At the r²SCAN+U fit to orders level, CoF3 in C2/c, monoclinic (transition: Néel) shows a Curie-Weiss temperature by the fit to orders of -565 K, a magnon bandwidth by the fit to orders of 69 meV and a magnon speed by the fit to orders of 22.7 km/s. According to r²SCAN, InBr2 in I-4, tetragonal has a density of 4.05 g/cm³, an energy above competing phases of 53 meV/atom and a cohesive energy of 2.58 eV/atom. Measurements on InBr2 (orthorhombic, Pnna) find a density of 4.22 g/cm³ (298 K). According to r²SCAN+rVV10, CuScHfS4 in P3m1, trigonal has a density of 4.99 g/cm³, an energy above competing phases of 76 meV/atom and a cohesive energy of 5.49 eV/atom. At the PBE level, β-BaZn2As2 in I4/mmm, tetragonal shows a volume of 23.5 Å³ per atom. As measured, BaZn2As2 (Pnma) has a volume of 23.19 Å³/atom (diffraction). At the r²SCAN level, NiP2 in P2_1/c, monoclinic shows a volume of 14.0 Å³ per atom. As measured, NiP2 (C2/c) has a volume of 14.50 Å³/atom (diffraction). At the r²SCAN level, EuBi3 in Pm-3m shows a magnetic moment of 0.00 μB per atom. According to r²SCAN+rVV10, AuRhTeBr2 in P2_1/m, monoclinic has a density of 7.22 g/cm³, an energy above competing phases of 37 meV/atom and a cohesive energy of 3.40 eV/atom. At the r²SCAN+D4 level, SiH3Br in Cmc2_1, orthorhombic shows a formation energy of -0.24 eV per atom. At the r²SCAN+U+rVV10 level, rhombohedral CuFeO2 shows a volume of 11.3 Å³ per atom. Experimentally, CuFeO2 (R-3m) has a volume of 11.41 Å³/atom (diffraction). According to r²SCAN+rVV10, Tl3PS4 in Cmc2_1, orthorhombic has a volume of 27.1 Å³ per atom. In the lab, Tl3PS4 (Pnma) shows a volume of 26.53 Å³/atom (diffraction). According to PBE, GdIrSn in P-62m has a largest atomic moment of 6.96 μB, a magnetisation of 0.00 T, a size of the spin polarisation at Fermi level of 0.0 % and a lead of parallel spins over the best other order of -4 meV per magnetic atom. According to r²SCAN, GeO2 in Cmc21 has a formation energy of -1.73 eV per atom. When GeO2 (P3121) is measured, the formation enthalpy is -550 kJ/mol (298 K, thermochemical tables).